{"compound": "Ca2IrAu", "space_group": "No. 123", "method": "r2SCAN", "E_form [eV/atom]": -0.5}
{"compound": "MgAu2F8", "space_group": "No. 2", "method": "r2SCAN", "E_form [eV/atom]": -1.9}
{"compound": "AgMoF8", "space_group": "No. 85", "method": "r²SCAN+U", "E_form [eV/atom]": -2.1}
{"compound": "Fe3B", "space_group": "No. 63", "method": "PBE", "E_form [eV/atom]": -0.2}
{"compound": "KCaCo4As4", "space_group": "P4/mmm", "method": "r2SCAN", "E_form [eV/atom]": -0.5}
{"compound": "W2C", "space_group": "Pnma", "method": "r2SCAN", "E_form [eV/atom]": 0.0, "measured": "W2C (P-3m1): formation enthalpy -26.4 kJ/mol (298 K)"}
{"compound": "Cs2TlSrBr5", "space_group": "No. 4", "method": "r2SCAN", "E_form [eV/atom]": -1.9}
{"compound": "Ni3O2(BO3)", "space_group": "No. 10", "method": "r²SCAN+U", "E_form [eV/atom]": -1.6}
{"compound": "K3AgBr4", "space_group": "No. 221", "method": "r²SCAN+rVV10", "E_form [eV/atom]": -1.5}
{"compound": "SrGeO4H2", "space_group": "I-42d", "method": "r2SCAN", "E_form [eV/atom]": -2.0}
{"compound": "Sr3MoO6", "space_group": "No. 148", "method": "r2SCAN", "E_form [eV/atom]": -2.8}
{"compound": "CsRb4Br5", "space_group": "I4/mmm", "method": "r²SCAN+rVV10", "E_form [eV/atom]": -2.0}
{"compound": "KFeO2", "space_group": "No. 40", "method": "r²SCAN+U", "E_form [eV/atom]": -1.8, "measured": "KFeO2 (Pbca): formation enthalpy -691 kJ/mol (298 K, thermochemical tables)"}
{"compound": "LaMn2AsF4", "space_group": "R3m", "method": "r²SCAN+U", "E_form [eV/atom]": -2.5}
{"compound": "Na2AcCmPo4", "space_group": "No. 10", "method": "r2SCAN", "E_form [eV/atom]": -1.3}
{"compound": "DyAu6In", "space_group": "Pmm2", "system": "no spin", "method": "PBE", "E_form [eV/atom]": -0.4}